Cd2Be4Se3Te3 in P3m1, No. 156 by PBEsol → volume per atom 23.1 Å³/atom
Hg4SSe2Te in R3m, -0.75% biaxial strain in the (10-10) plane by SevenNet-0 (machine-learned potential) → volume per atom 31.1 Å³/atom
Cu2HfSSe2 in C2/m by BEEF-vdW → volume per atom 21.0 Å³/atom
BaOsFeO6 in P312, No. 149 by PET-OMat-S (machine-learned potential) → volume per atom 15.5 Å³/atom
KErO2 in R-3m, No. 166, +0.8% uniaxial strain parallel to [0001] by PBEsol (remark: doubtful: the cells may be in different spin or electronic states, so their differences needn't come from the stated change) → volume per atom 15.7 Å³/atom; vs expt.: unstrained KErO2 (R-3m): volume = 15.78 Å³/atom (diffraction)
LaYO3 in R-3, at 3 GPa by SCAN → volume per atom 15.5 Å³/atom
Hg3ZnS2Te2 in P3m1, No. 156 by SevenNet-l3i5+D3(BJ) (machine-learned potential) → volume per atom 28.6 Å³/atom
ScIn3S6 in R32, No. 155, ordering with R32 symmetry, 38% of pairs unlike by HSE06 → volume per atom 21.9 Å³/atom
Nb4Ru5Cu in C2/m, No. 12 by PBEsol → volume per atom 15.0 Å³/atom
Au2CuSn4 in C2/m, No. 12 by r2SCAN → volume per atom 22.5 Å³/atom
ZrTiS4 in C2/m, No. 12 by rev-vdW-DF2 → volume per atom 20.6 Å³/atom
LaYbH2O4 in Pm, No. 6, biaxially strained by -1.6% in the (100) plane by r2SCAN → volume per atom 11.5 Å³/atom
C4H5NO3 in P2_12_12_1, No. 19, P = 2 GPa by HSE06+D3 → volume per atom 8.3 Å³/atom; vs expt.: C4H5NO3 (P212121) at ambient pressure: volume = 9.41 Å³/atom (133 K, diffraction)
L12 VPd3 by MACE-MPA-0 (machine-learned potential) → volume per atom 15.0 Å³/atom; vs expt.: VPd3 (I4/mmm): volume = 14.34 Å³/atom (diffraction)
SnTeS4 in P-1, No. 2 by r2SCAN+D3(BJ) → volume per atom 24.0 Å³/atom
TaSn3SSe7 in P3m1, -0.5% biaxial strain in the (0001) plane by HSE06+D3(BJ) → volume per atom 23.0 Å³/atom